Simulation summary

crystal  space group  case  experimental value  functional  remark  result
Na2TaNbO6  R3  neutral Ta interstitial, 40-atom cell, from the pure elements  -  RPBE  doubtful: it includes the strain energy of another functional's geometry  energy of formation 2.99 eV
HgMg3S2Se2  P3m1  (11-20) face, 10.4 Å thick layer  -  r2SCAN+D3(BJ)  doubtful: it includes the strain energy of another functional's geometry  surface formation energy 0.58 J/m^2
Al4AsSb3  Cm  (010) surface, 10.7 Å film  -  TPSS  doubtful: it includes the strain energy of another functional's geometry  surface formation energy 0.56 J/m^2
MoFe2B4  Immm  -  volume = 8.47 Å³/atom (diffraction)  DFT (PBEsol)  -  volume per atom 8.1 Å³ per atom
CoAl  Pmmn  (100) face, 6.7 Å thick layer  -  DFT (PBE)  -  surface formation energy 1.95 J/m^2
HfTi3N4  C2/m  -  -  DFT (PBE)  -  shortest interatomic distance 2.089 Å
SiGe7  Cmm2  neutral Si interstitial, -1% biaxial (110) strain, 32-atom supercell, Si-rich conditions  -  DFT (PBE)  doubtful: it includes the strain energy of another functional's geometry  energy of formation 4.02 eV
FeCoPtNi  Pmmm  -  -  SevenNet-0 (machine-learned potential)  -  bulk modulus B0 110 GPa